r²SCAN run on Ba2Ru2Cu4P5 in #107 finished: shear modulus = 40 GPa, Young's modulus = 103 GPa
r2SCAN+U+rVV10 run on Cu3(BO3)2 in #82 finished: V/N = 10.4 Å³ per atom; vs experiment: Cu3(BO3)2 (P-1): volume = 10.25 Å³/atom (diffraction)
the study of doping limits (r2SCAN+rVV10, against HSE06's band edges) run on ordered Mg0.5Hg0.5Te in #160 finished: depth of the n-type pinning level below the bottom of the conduction band = -0.29 eV, p-type doping limit relative to the valence band maximum = 0.04 eV
r²SCAN run on K2BaGe4B14N14 in #143 finished: density ρ = 2.59 g cm⁻³, energy relative to the most stable decomposition products = 40 meV/atom, atomisation energy per atom = 6.09 eV/atom
r²SCAN run on Sc2SiSe in Cmcm finished: net magnetization = 0.00 μB/atom
HSE06 run on Li2SO4 in Fd-3m finished: calculated minimum direct band gap = 7.62 eV
DD-r2SCANH with spin-orbit coupling run on RbCu2PaS4 in #12 finished: energy by which the lowest direct gap exceeds the band gap with the DD-r2SCANH functional = 0.23 eV
r²SCAN run on Lu27In7ZrN35 in #146 finished: V/N = 13.1 Å³ per atom